Crystal; Space group; System; Method; Remark; Result; expt.
Zn2SiO4; I-42m, tetragonal; -; DFT (r2SCAN); signs depend on the cell's orientation; "piezoelectric constant d14 7.5 pC/N; piezoelectric constant d36 11.9 pC/N"; -
CdZnSn2Sb4; I-4, tetragonal; electron transport; r²SCAN + spin-orbit coupling; The undoped crystal's own electrons and holes change the coefficient by 10 μV/K or more up to 10¹⁸ per cm³ at 300 K, up to 10¹⁹ at 600 K and up to 10¹⁹ at 900 K, and the second set's often at heavier doping and lower temperature too. Those values hang on the gap, and on giving electrons and holes the same relaxation time. r2SCAN usually makes a gap too narrow; "Seebeck coefficient at 600 K and a carrier concentration of 1e+18 cm⁻³ -110 μV/K; Seebeck coefficient at 600 K and a carrier concentration of 1e+19 cm⁻³ -176 μV/K; Seebeck coefficient at 600 K and a carrier concentration of 1e+20 cm⁻³ -123 μV/K"; -
BaTiTeO6; P-31c, trigonal; absolute temperature 300 K; DFT (r2SCAN); -; "lattice thermal conductivity along the a axis within a single 100 nm grain 4.3 W/(m·K); κL ∥ b (within one 100 nm grain) 4.3 W/(m·K); phonon thermal conductivity in the c direction inside one 100 nm grain 2.2 W/(m·K)"; -
MgCu2-type YbPt2; -; -; DFT (r2SCAN); -; volume 18.4 Å^3/atom; volume = 16.75 Å³/atom (diffraction)
LaTiGe3; P6_3/mmc, hexagonal; -; DFT (r2SCAN); -; "percent change in lattice parameter a per 1% change in volume 0.29; percent c-axis strain at 1% volumetric strain 0.42"; -
Gd2Si2O7; P2_1/c, monoclinic; absolute temperature 300 K; DFT (r2SCAN); -; "median phonon MFP for thermal transport 24 nm; κ-weighted median phonon speed 2.6 km s⁻¹; median lifetime of heat-carrying phonons 8.3 ps"; -
InPO4; I4_1/amd, tetragonal; absolute temperature 600 K; DFT (r2SCAN); -; "lattice thermal conductivity 4.1 W/(m·K); κ_lat without phonon-isotope scattering 4.1 W/(m·K); phonon thermal conductivity for a grain size of 100 nm 3.6 W/(m·K); lattice thermal diffusivity αL 1.2 mm²/s; volumetric specific heat at constant volume 3.28 MJ/(m³ K); Cv-weighted anharmonic phonon linewidth as % of frequency 3.8"; -
calcium-intercalated graphite (CaC6); -; -; DFT (r2SCAN); -; "electrical resistivity along the a axis at 300 K 13 micro-ohm cm; resistivity parallel to c at 300 K 59 micro-ohm cm"; resistivity = 46 μΩ cm (in the basal plane, 300 K, dc four-probe)
PbO; Pnma, orthorhombic; absolute temperature 300 K; r²SCAN+rVV10; -; "100 × F_cubic/F_harmonic at classical thermal displacements 18; 100 × τ_4ph⁻¹/τ_total⁻¹ for heat-carrying modes 14; coherence contribution to lattice thermal conductivity in percent 6"; -
BaAlGeF; P4/nmm, tetragonal; absolute temperature 300 K; DFT (r2SCAN); -; "median velocity of phonons carrying heat along the worst-conducting direction 1.6 km s⁻¹; κ-weighted median phonon lifetime for transport along the least conductive direction 25 ps"; -
V6SnSb; Pm-3; -; DFT (r2SCAN); -; "temperature coefficient of resistivity at 300 K 0.38 % per K; volume resistivity at 77 K 13 micro-ohm cm; lowest 8 nm nanowire resistivity among the three axes at 300 K 120 micro-ohm cm; 300 K current-weighted mean free path of conduction electrons 1.7 nm; Drude relaxation time at 300 K 5.5 fs; electronic contribution to the thermal conductivity at 300 K (Wiedemann–Franz law) 7.3 W/(m·K)"; -
HgCdSe2; Pmn2_1, orthorhombic; electron transport; r²SCAN + spin-orbit coupling; The undoped crystal's own electrons and holes change the coefficient by 10 μV/K or more up to 10¹⁸ per cm³ at 600 K and up to 10¹⁹ at 900 K, and the second set's often at heavier doping and lower temperature too. Those values hang on the gap, and on giving electrons and holes the same relaxation time. r2SCAN usually makes a gap too narrow. HSE06 gives these bands a gap of 0.56 eV; "Seebeck coefficient at 600 K and a carrier concentration of 1e+18 cm⁻³ -125 μV/K; Seebeck coefficient at 600 K and a carrier concentration of 1e+19 cm⁻³ -80 μV/K"; -
ZrTeSe4; P2/m, monoclinic; -; r²SCAN and r²SCAN+rVV10; -; "electronic part of the relative permittivity (εel) 14.5; ionic dielectric constant 45.5; RI 3.81; double refraction 1.773; reflectivity below the band gap 0.341; αel 31.6 Å³ per formula unit"; -
Pb2O3; R-3; -; DFT (r2SCAN); -; volume 17.8 Å^3/atom; Pb2O3 (P21/c): volume = 15.28 Å³/atom (diffraction)
RbLiMoO4; Cc; -; DFT (r2SCAN); -; "maximum Pockels coefficient r_max 1.67 pm/V; max. electro-optic FOM (n³r) 6.74 pm/V; maximum electro-optic figure of merit n³r/ε (ε along the field) 1.29 pm/V"; -
Sc(TeO3)F; Pnna; -; DFT (r2SCAN); without LO-TO splitting; highest phonon wavenumber at q = 0 (without LO–TO splitting) 829 cm⁻¹; -